MoNi [#123] | SevenNet-l3i5 (machine-learned potential) | lowest zone-centre optic mode frequency (negative when imaginary): 137.5 1/cm
copper monoxide, Bi atom occupying a Cu lattice site in a sheet, 12.5% Bi | DFT-PBEsol (remark: doubtful) | density of states within about 0.4 eV of the Fermi energy: 0.352 states/eV per atom
GaAl4Sb5 [#8], Ge atom occupying a Sb lattice site (next to 2 Al and 2 Ga), 1 in 15 | DFT (r2SCAN) | lattice parameter a: 7.500 Å | lattice parameter b: 21.77 Å | unit-cell edge length c: 4.335 Å | avg. dopant–NN distance (4 neighbors): 2.477 Å | ΔV_atom/V_atom: -1.472 %
SnGeO4 [#65], neutral vacant Sn site, 24-atom cell | DFT (LDA) | max. atomic spin moment ms: 0.599 Bohr magnetons
AlCu [#166], (10-10) surface, 6.4 Å film | DFT-PBEsol | WF: 4.4 eV
1T-tantalum disulphide | LDA (VWN) | density of states within about 0.2 eV of the Fermi energy: 0.528 states/eV per atom | mean Fermi speed: 5.058 10⁵ m/s
gallium monoselenide, neutral vacant Se site in a sheet, 36-atom cell | HSE06@PBE (remark: doubtful) | ionization potential (IP): 5.8 eV
rhombohedral Sb [R-3m], (10-11) surface, 3.6 Å film | optB86b-vdW (remark: doubtful: it includes the strain energy of another functional's geometry) | E_surf: 0.4 J m-2
W2MoSi6 [#21], (001) surface, 19.8 Å film | DFT (r2SCAN) (remark: doubtful: it includes the strain energy of another functional's geometry) | E_surf: 2.1 J m-2
β-trisilicon tetranitride [#176], (0001) surface, 5.9 Å film | DFT-PBE | nearest-neighbor distance averaged over all atoms: 1.669 Å | extent of the slab's atomic coordinates along the surface normal: 4.850 Å | shortest interatomic distance d_min: 1.616 Å
TiVO4 [#113] | DFT-PBEsol | single-crystal elastic constant C13: 161.1 GPa | single-crystal elastic constant C33: 458.0 GPa | single-crystal elastic constant C44: 119.2 GPa | max. atomic spin moment ms: 0.720 Bohr magnetons
WMoS2Se2 [#156], neutral vacant S site (next to 3 Mo), 24-atom cell | HSE06@PBE | computed largest gap near EF: 0.618 eV | computed energy separation between the highest filled and lowest empty states: 0.618 eV [experiment: WMoS2Se2 (alloy, P63/mmc): optical gap 1.74 eV (nanostructure, UV-Vis absorbance)]
yttrium sesquioxide [#167], (0001) surface, 5.1 Å film | HSE06@PBE | conduction band minimum below the vacuum level: 1.1 eV [experiment: Y2O3 (Ia-3): electron affinity 1.84 eV]
rock-salt GaN [Fm-3m], (001) surface, 6.3 Å film | DFT-PBE (remark: doubtful: it includes the strain energy of another functional's geometry) | E_surf: 0.8 J m-2
Rb2PdC2 [#164], (11-20) surface, 8.0 Å film | HSE06@PBE | conduction band minimum below the vacuum level: 1.8 eV
Ta2Nb3N5 [C2] | hybrid DFT (HSE06) (remark: doubtful: the step to a band edge, which was taken from another method's bands, may not hold here) | computed energy separation between the highest filled and lowest empty states: 0.000 eV